First-principles data

Task: estimate the r²SCAN+rVV10 result for TlScSe2 (R-3m).
Answer: modulus of rigidity (G) 30 GPa and tensile modulus 75 GPa

Task: estimate the r²SCAN+U result for SrLaNbVO6 (Pc).
Answer: modulus of rigidity (G) 79 GPa and tensile modulus 203 GPa

Q: What does DFT-r2SCAN give for NaAl4W3Re4O27 (P21)?
A: The modulus of rigidity (G) is 91 GPa and the tensile modulus is 225 GPa.

Q: What does DFT-r2SCAN give for BaIr2BeB (I4mm)?
A: The modulus of rigidity (G) is 53 GPa and the tensile modulus is 135 GPa.

Task: estimate the r²SCAN+rVV10 result for stannite-type silver zinc tin sulfide.
Answer: modulus of rigidity (G) 17 GPa and tensile modulus 46 GPa

Task: estimate the r²SCAN+U result for MoO2F (P63/m).
Answer: modulus of rigidity (G) 25 GPa and tensile modulus 57 GPa

Task: estimate the DFT-r2SCAN result for CuSe (copper(II) selenide) (F-43m).
Answer: modulus of rigidity (G) 12 GPa and tensile modulus 34 GPa

Q: What does DFT-r2SCAN give for HfSn6S8 (Fm-3m)?
A: The modulus of rigidity (G) is 33 GPa and the tensile modulus is 82 GPa.

Q: What does r²SCAN+rVV10 give for NaInSe2 (R-3m)?
A: The modulus of rigidity (G) is 29 GPa and the tensile modulus is 71 GPa.

When Mo5Si3 (I4/mcm) is measured, the shear modulus is 126 GPa (single crystal, average of single-crystal elastic constants) and the Young's modulus is 323 GPa.
Q: What does DFT-r2SCAN give for D8m pentamolybdenum trisilicide?
A: The modulus of rigidity (G) is 131 GPa and the tensile modulus is 337 GPa.

Q: What does DFT-r2SCAN give for ordered Cu2SiSe0.5S2.5 (Cm)?
A: The modulus of rigidity (G) is 38 GPa and the tensile modulus is 99 GPa.

Q: What does DFT-PBEsol give for PdBe2 (Fd-3m)?
A: The modulus of rigidity (G) is 65 GPa and the tensile modulus is 174 GPa.

Q: What does DFT-r2SCAN give for ZnTa2O6 (Pbcn)?
A: The modulus of rigidity (G) is 71 GPa and the tensile modulus is 189 GPa.

Q: What does r²SCAN+rVV10 give for scheelite-type potassium perrhenate?
A: The modulus of rigidity (G) is 16 GPa and the tensile modulus is 40 GPa.

Q: What does DFT-r2SCAN give for Y2Ni2O7 (Fd-3m)?
A: The modulus of rigidity (G) is 116 GPa and the tensile modulus is 294 GPa.

Task: estimate the DFT-r2SCAN result for Sc2Si4O11 (P-1).
Answer: modulus of rigidity (G) 65 GPa and tensile modulus 167 GPa

Task: estimate the DFT-r2SCAN result for Ga11SiO18 (Cm).
Answer: modulus of rigidity (G) 67 GPa and tensile modulus 178 GPa

Q: What does DFT-r2SCAN give for BeZnSb4 (P41)?
A: The modulus of rigidity (G) is 29 GPa and the tensile modulus is 72 GPa.

Task: estimate the DFT-r2SCAN result for SrAgInP2 (P3m1).
Answer: modulus of rigidity (G) 29 GPa and tensile modulus 73 GPa

Task: estimate the r²SCAN+U result for Fe2TeO6 (P42/mnm).
Answer: modulus of rigidity (G) 101 GPa and tensile modulus 260 GPa

Task: estimate the DFT-PBEsol result for CsHo2Te3 (R3m).
Answer: modulus of rigidity (G) 20 GPa and tensile modulus 52 GPa

Task: estimate the DFT-r2SCAN result for Ca3YB8O15N (P63).
Answer: modulus of rigidity (G) 96 GPa and tensile modulus 243 GPa

Experimentally, Ag3Sn (Pmmn) has a Young's modulus of 78.9 GPa (nanoindentation).
Q: What does r²SCAN+rVV10 give for Ag3Sn (I4/mmm)?
A: The modulus of rigidity (G) is 24 GPa and the tensile modulus is 67 GPa.

Task: estimate the r²SCAN+U result for Cs2MnSnO4 (Pca21).
Answer: modulus of rigidity (G) 18 GPa and tensile modulus 49 GPa